Computed values

| crystal | symmetry | system | theory | remark | result | expt. |
|---|---|---|---|---|---|---|
| ScPt₅Sb | P4/mmm | - | PBEsol+SOC | - | volume 17.0 Å³ per atom | - |
| Sr2Pb4O4BrCl3 | P1 | -3% biaxial strain in the (001) plane | rev-vdW-DF2 | - | hole mass (harmonic mean over directions) 2.339 m_e; energy relative to the unstrained cell 7.902 meV/atom; mean in-plane stress, positive in tension -1.669 GPa | - |
| Hf₂WS₂Se₄ | Cm | - | LDA | - | density of states within about 0.2 eV of the Fermi level 0.504 states/eV per atom | - |
| NbAu₇ | Fm3̄m | - | PET-OMat-S (machine-learned potential) | - | bulk modulus 144 GPa | - |
| yttrium monosulphide | F4̄3m | - | GGA-PBEsol | - | density of states within about 0.2 eV of the Fermi level 0.527 states/eV per atom; mean Fermi velocity 5.494 10⁵ m/s; energy relative to the rocksalt structure 515.5 meV/atom | - |
| bromellite (beryllia) | - | -1.2% uniaxial strain along [1-100] | HSE12s | - | calculated smallest direct gap 10.12 eV | unstrained BeO (wurtzite, P63mc): band gap 10.6 eV |
| AgBi₂S₃F | P2₁/m | - | HSE06 | - | calculated smallest direct gap 1.767 eV; median energy of the optical transitions 4.056 eV | - |
| HgPb₄SSe₄ | I4/m | - | PET-MAD-S 1.6 (machine-learned potential) | - | volume 28.0 Å³ per atom | - |
| YAuOS | Cmme | +1% biaxial strain in the (001) plane | OFR2 | - | volume 17.4 Å³ per atom | - |
| Ti₂Tl₃ | Fdd2 | - | PET-OMat-S (machine-learned potential) | without LO-TO splitting | highest zone-center phonon frequency 193 cm⁻¹ | - |
| PtPdNiGa | Pmmm | - | LDA | - | density of states within about 0.2 eV of the Fermi level 0.994 states/eV per atom; mean Fermi velocity 2.680 10⁵ m/s; largest spin moment on one atom 0.000 μB | - |
| CoNi2PdGe4 | Pm | - | PET-OMat-S (machine-learned potential) | - | volume 14.3 Å³ per atom | - |
| In4AlSb5 | Cm | - | GGA-PBEsol | - | volume 33.5 Å³ per atom | - |
| Zr₂CoNiSi₂ | C2/m | -1.5% uniaxial strain along [100] | HSE12s | - | density of states within about 0.2 eV of the Fermi level 0.353 states/eV per atom; energy relative to the unstrained cell 3.077 meV/atom; uniaxial stress, positive in tension -4.486 GPa | - |
| H₈N₂ClF | F4̄3m | - | MS2 | - | mean electron effective mass 0.45 electron masses | - |
| Bi₃Sb₂Se | Immm | - | HSE06 | without LO-TO splitting | highest zone-center phonon frequency 123 cm⁻¹ | - |
| Sc2O3 | P63mc | at 12 GPa | SCAN | - | volume 10.8 Å³ per atom | Sc2O3 (Ia-3) at ambient pressure: volume 11.92 Å³/atom (diffraction) |
| La₂Zn₃Si | Fmmm | - | HSE06 | - | calculated band gap 0.00 eV | - |
| BaIrCu₂ | R3̄m | - | LDA | - | density of states within about 0.2 eV of the Fermi level 0.544 states/eV per atom; mean Fermi velocity 4.121 10⁵ m/s | - |
| Sc3BiSeO5 | P21/m | - | GGA-PBEsol | - | volume 14.4 Å³ per atom | - |
| ordered Rb₀.₅K₀.₅O₃ | C2/m | - | rMS-RPBEl | - | density of states within about 0.2 eV of the Fermi level 1.600 states/eV per atom | - |
| Ta₅W₂ | C2/m | -0.5% biaxial strain in the (001) plane | EAM (force field) | - | energy relative to the unstrained cell 0.833 meV/atom; mean in-plane stress, positive in tension -1.541 GPa | - |
| C28H18N2O2 | P21/c | at 4.5 GPa | r2SCAN+D3(BJ) | - | lowest optical phonon at the zone centre (negative if imaginary) 22.99 cm⁻¹ | - |
| Cu₂AlBS₄ | C2 | - | DSH | - | median energy of the optical transitions 8.121 eV | - |